First-principles data

Within PET-OMat-S (machine-learned potential), PtFe (space group No. 221) (remark: not the ground state) is found to have an elastic constant C11 of 72.15 GPa, an elastic constant C12 of 236.0 GPa and an elastic constant C44 of 98.31 GPa.

Within WC, I-AuBr (space group I41/amd) is found to have a calculated band gap of 1.60 eV.

YbYH2O4 (space group No. 6) was studied in PBEsol, where its mean distance from the Yb site to its 7 nearest neighbours equals 2.279 Å.

HfGeO4 (space group No. 47) was studied in PBE0@PBE, where its calculated band gap equals 3.41 eV.

Na3PS4 (space group I-43m) (+1.5% uniaxial strain along [111]) was studied in PET-MAD-S 1.6+D3(BJ) (machine-learned potential), where its volume equals 20.4 Å³ per atom. Experiment gives unstrained Na3PS4 (P-421c) a volume of 21.44 Å³/atom (300 K, diffraction).

CdZrO2Br2 (space group No. 99) was studied in GLLB-SC (remark: doubtful), where its hole mass (harmonic mean over directions) equals 1.706 m_e.

Within HSEsol, Mg4VN4 (space group No. 215) is found to have a calculated band gap of 0.00 eV.

PdNi3Ge4 (space group Pm) (-1% uniaxial strain along [100]) was studied in PBEsol, where its volume equals 13.8 Å³ per atom.